Simulation summary

With r²SCAN, we obtain for ThNi8Si5 in I4/mcm a formation energy of -0.64 eV per atom.
With r2SCAN+D4, we obtain for Hg3Te2Br2 in #199 a theoretical band gap of 2.06 eV. When it is measured, the band gap is 2.5 eV.
With GGA-PBE, we obtain for SrRu3Ir3As4 in P-6m2 a shear modulus of 80 GPa and a Young's modulus of 212 GPa.
With r²SCAN, we obtain for BaSrTi2Se6 in #5 a density of 5.07 g/cm³, an energy above competing phases of 55 meV/atom, a cohesive energy of 4.53 eV/atom and a states at Fermi level of 0.02 per eV per atom.
With r²SCAN, we obtain for Mn5CuAu3 in #5 a magnetic moment of 0.00 μB per atom.
With r²SCAN, we obtain for Sr2BN2(N3) in #123 a theoretical band gap of 2.27 eV.
With r²SCAN, we obtain for Sc2Ni2In in #65 a bulk modulus of 99 GPa.
Calculations on TiNb2S6 in #8 with optB86b-vdW yield a density of 4.07 g/cm³, an energy above competing phases of 87 meV/atom and a states at Fermi level of 0.79 per eV per atom.
Calculations on Sr3MoO6 in #14 with GGA-PBEsol yield a theoretical least direct gap of 2.55 eV.
Calculations on MgNi2F6 in #136 with r²SCAN yield a bulk modulus of 119 GPa.
With r2SCAN+D4, we obtain for SbPO2F4 in #5 an energy above competing phases of -14 meV/atom.
With HSE, we obtain for BeN2 in #176 a theoretical band gap of 1.77 eV.
Calculations on Ca2Ni3Al in R-3m with r²SCAN yield a formation energy of -0.24 eV per atom.
Calculations on Y2FeRh3 in #194 with r²SCAN yield a largest atomic moment of 3.21 μB, a magnetisation of 0.00 T, a size of the spin polarisation at Fermi level of 0.0 % and a lead of parallel spins over the best other order of -36 meV per magnetic atom.
Calculations on TiPO3F3 in #2 (non-spin-polarized) with r2SCAN+rVV10 yield a volume of 13.3 Å³ per atom.
Calculations on hexagonal Be3N2 with GGA-PBE yield a formation energy of -1.02 eV per atom. Measurements on it find a formation enthalpy of -571.1 kJ/mol (hexagonal, 298.15 K).
With DD-r2SCANH with spin-orbit coupling, we obtain for Ba2YPaO6 in #225 an excess of the least direct gap over the band gap by DD-r2SCANH of 0.05 eV.
Calculations on Sc2CCl2 in #166 with r²SCAN yield a volume of 18.7 Å³ per atom.
With r²SCAN, we obtain for V4Os3Si in #229 (non-spin-polarized) a density of 12.50 g/cm³, a cohesive energy of 6.20 eV/atom and a states at Fermi level of 1.53 per eV per atom.
With an optimally tuned hybrid with spin-orbit coupling, we obtain for CuAlCl4 in #112 a theoretical band gap of 6.16 eV. Experiment gives it an optical gap of 4.39 eV (powder, diffuse reflectance).
With r2SCAN+U, we obtain for BaVF7 in P312 a density of 4.14 g/cm³ and an energy above competing phases of 45 meV/atom.
Calculations on ThXeO4F4 in #216 with r2SCAN+rVV10 yield a volume of 31.0 Å³ per atom.
Calculations on YPtSn in #186 with r²SCAN yield a formation energy of -1.11 eV per atom.
Calculations on Na5InO4 in #69 (non-spin-polarized) with r²SCAN yield a volume of 15.2 Å³ per atom.